Simulation summary

CoTeBr [Cm], neutral tellurium monovacancy (V_Te), 36-atom simulation cell
functional: r²SCAN+rVV10
remark: doubtful
mean outward shift of the defect site's first shell of neighbours: 0.103 Å
largest shift of a host atom: 0.165 Å

(001) Ti₃Rh₂Pt₂ surface [C2/m], 18.8-Å-thick slab
functional: DFT (r2SCAN)
mean distance to the nearest neighbour: 2.552 Å
distance between the film's outermost nuclei: 17.50 Å
shortest distance between two atoms: 2.410 Å

(101̄0) Mg₃PtPd₂Ga₃ surface [P6̄2m], 6.0-Å-thick slab
functional: DFT (r2SCAN)
mean distance to the nearest neighbour: 2.584 Å
distance between the film's outermost nuclei: 4.480 Å
shortest distance between two atoms: 2.502 Å

(112̄0) GeHfO₃ surface [R3m], 5.8-Å-thick slab
functional: DFT (r2SCAN)
ionization energy: 6.42 eV

M-type GdTaO4 [C2/c], Pb substituting for Ta, 1 in 4
functional: DFT (PBEsol)
calculated widest gap near the Fermi level: 2.446 eV
calculated gap between filled and empty levels: 0.000 eV

HfSnS₄ [Pmc2₁], 2D sheet, 3-layer slab
functional: rVV10
calculated band gap: 0.18 eV

Pd₅Ag₄ [I4/mmm]
functional: DFT (PBEsol)
remark: without LO-TO splitting
top optical phonon: 188 cm-1

MgGa5 [R32], neutral Ga-on-Mg antisite, 24-atom cell, Ga-rich
functional: DFT (PBEsol)
defect formation energy: 0.20 eV

Sc2S3 [C2/c], (010) surface, 10.8 Å film
functional: hybrid DFT (HSE06)
electron affinity: 3.82 eV

Pb3Sn2HgTe6 [P-1], Sb substituting for Te (next to 3 Pb and 3 Sn), 1 in 18
functional: BEEF-vdW
remark: doubtful: it includes the strain energy of another functional's geometry
substitution energy: 1.09 eV

ZrTa₂MoS₈ [Pmm2], neutral sulfur monovacancy (V_S) (next to 1 Ta and 2 Zr), 24-atom simulation cell
functional: r²SCAN+rVV10
largest spin moment on one atom: 0.272 μB

BaSr₃In₂Ga₂O₁₀ [P1]
functional: DFT (PBEsol)
mean distance from Sr to its 9 nearest neighbours: 2.784 Å

(112̄0) LaScO₃ surface [P6̄m2], 11.9-Å-thick slab
functional: hybrid DFT (HSE06)
calculated band gap: 1.97 eV
experimental value: bulk LaScO3 (Pnma): band gap 6.0 eV (onset of optical conductivity)

(101) Fe₄Rh₅Cu surface [P4/mmm], 8.8-Å-thick slab
functional: DFT (PBEsol)
work function: 4.30 eV

Ti₂FePtSb₂ [Fdd2], silicon-for-antimony substitution (Si_Sb), sublattice concentration 1/8
functional: PBEsol+SOC
remark: doubtful: the moment doesn't fit the electron count, so bands are partly filled on this k-mesh
net spin moment of the cell: 0.777 μB
largest spin moment on one atom: 0.421 μB
largest orbital moment on one atom, in size: 0.012 μB

Ag₂TeI₆ [P3̄1m], 2D sheet, 2-layer slab
functional: PBEsol+D3(BJ)
ionization energy: 5.77 eV

Hf2Zr2S5Te3 [Pm], sheet, 1 layer
functional: rev-vdW-DF2
remark: doubtful
work function: 5.23 eV

FeSi2 [P4/mmm], Co substituting for Si, 1 in 16
functional: DFT (PBEsol)
density of states within about 0.4 eV of the Fermi level: 0.449 states/eV per atom
spin polarisation near the Fermi level: -2.75 %
net spin moment of the cell: 0.452 μB
largest spin moment on one atom: 0.312 μB

Ni₂BiSbAs₂ [P2₁]
functional: DFT (r2SCAN)
density of states within about 0.4 eV of the Fermi level: 0.385 states/eV per atom

MnAu₁₄Ge [Amm2], neutral gold monovacancy (V_Au) (site 5 of 7), 32-atom simulation cell
functional: hybrid DFT (HSE06)
density of states within about 0.4 eV of the Fermi level: 0.284 states/eV per atom
spin polarisation near the Fermi level: -2.91 %
largest spin moment on one atom: 4.539 μB

Al4TiGeO10 [Amm2], neutral Al vacancy (site 2 of 2), 48-atom cell
functional: DFT (r2SCAN)
calculated gap between filled and empty levels: 0.685 eV

BeO [P4₂/mnm]
functional: SOGGA11
onset of strong absorption (10 per μm): 8.227 eV
reflectance at 589 nm: 6.851 %
refractive index at 589 nm: 1.709
extinction coefficient at 589 nm: 0.000
refractive index at 193 nm: 1.876
extinction coefficient at 193 nm: 0.000
experimental value: BeO (bromellite, P63mc): refractive index 1.728 (single crystal, birefringent)

HfTaS₂Se₂ [P3m1], tellurium-for-sulfur substitution (Te_S) (next to 3 Hf), sublattice concentration 1/8
functional: r²SCAN+D3(BJ)
density of states within about 0.4 eV of the Fermi level: 0.342 states/eV per atom

Pd2Ni, (001) film, about 12 Å thick ({110} on the underlying cubic axes), with Cu for the outermost Pd
functional: DFT (LDA)
density of states within about 0.2 eV of the Fermi level: 1.512 states/eV per atom
spin polarisation near the Fermi level: -65.03 %
largest spin moment on one atom: 0.794 μB